ordered CuS0.5Se0.5 [P3m1], at a pressure of 10 GPa by PBE => volume 16.8 Å³/atom
ordered ZnS0.25Se0.5Te0.25 [Pmm2], [100] axis strained uniaxially by +1% by MACE-MPA-0 (machine-learned potential) => volume 24.4 Å³/atom
BaLaAl8 [Cmmm] by PBE => volume 22.5 Å³/atom
LaAlO3 [P-3m1] by MACE-MPA-0 (machine-learned potential) => volume 12.7 Å³/atom; vs experimental value: LaAlO3 (Pm-3m): volume 11.08 Å³/atom (diffraction)
NbW3S7Se [Pm] by GFN1-xTB (tight binding) => volume 17.0 Å³/atom
rock-salt InN by PBEsol => volume 12.5 Å³/atom; vs experimental value: InN (P63mc): volume 15.39 Å³/atom (diffraction)
α-cristobalite SiO2 [P41212] by r²SCAN (remark: doubtful) => volume 14.4 Å³/atom; vs experimental value: volume 14.36 Å³/atom (301 K, diffraction)
ordered GaTe0.5Se0.5 [P3m1] by PBE+D3(BJ) => volume 27.2 Å³/atom
Zr3Nb2O10 [C2/m], [100] axis strained uniaxially by -2.4% by MACE-MPA-0 (machine-learned potential) => volume 11.0 Å³/atom
K3BiO3 [P213], (111) biaxial strain, ε = -0.75% by PET-OMAD-S+D3(BJ) (machine-learned potential) => volume 18.9 Å³/atom
WMoSe2Te2 [P3m1], -2.4% uniaxial strain along [1-100] by optB88-vdW => volume 24.1 Å³/atom
La2ScIn9 [P-3m1], (0001) biaxial strain, ε = +1% by PBEsol => volume 25.1 Å³/atom
AuGaCl4 [Cmmm] by PBE+D3(BJ) => volume 23.9 Å³/atom
Y5Pb3 [P63/mcm] by PET-OMAD-S (machine-learned potential) => volume 28.4 Å³/atom
WMo4C5 [Amm2] by MACE-MPA-0 (machine-learned potential) => volume 10.3 Å³/atom
zinc-blende GaN, at a pressure of 6 GPa by r²SCAN => volume 11.4 Å³/atom; vs experimental value: GaN (P63mc) at ambient pressure: volume 11.52 Å³/atom (diffraction)
Ni3AgCu2Ge2 [Pmm2] by revPBE => volume 13.3 Å³/atom
KPb2PCl2 [P-6m2], at a pressure of 8 GPa by PBEsol => volume 23.9 Å³/atom
Na2PbGeO4 [P-3m1], at 4 GPa by PET-OMAD-S (machine-learned potential) => volume 15.0 Å³/atom
Ruddlesden-Popper Ba2SnO4, (001) biaxial strain, ε = -2.4% by vdW-DF-C09 => volume 16.0 Å³/atom; vs experimental value: unstrained Ba2SnO4 (I4/mmm): volume 16.17 Å³/atom (diffraction)
RhIrO4 [Cmmm], at a pressure of 16 GPa by r²SCAN => volume 10.0 Å³/atom
VNbCN [Pmm2] by LDA => volume 11.2 Å³/atom
CrNbS4 [P-6m2], (0001) biaxial strain, ε = -2.4% by rVV10 (remark: doubtful) => volume 17.7 Å³/atom
ordered Cs0.5Rb0.5BiF4 [P2/m], (010) biaxial strain, ε = +0.5% by PBEsol => volume 19.0 Å³/atom
CuGaSSe [Pmm2] by PET-MAD-S 1.6 (machine-learned potential) => volume 20.2 Å³/atom
Cu3PTe4 [I-42m], -2% biaxial strain in the (100) plane by PBEsol => volume 24.6 Å³/atom
Co3Ni2Si10 [C2/m], [010] axis strained uniaxially by +1% by GFN1-xTB (tight binding) => volume 14.1 Å³/atom
Lu2Ge2O5 [P-3m1], at 3 GPa by r²SCAN => volume 13.6 Å³/atom
PbTaO3 [Pm-3m], at 20 GPa by PBE => volume 12.5 Å³/atom
AlZrN2 [R-3m] by PET-MAD-S 1.6 (machine-learned potential) => volume 10.3 Å³/atom
BiSbSeTe2 [R3m], (0001) biaxial strain, ε = +3.6% by PET-OMat-S+D3(BJ) (machine-learned potential) => volume 31.4 Å³/atom
Ga5InN6 [P3m1], (0001) biaxial strain, ε = +1% by r²SCAN => volume 12.2 Å³/atom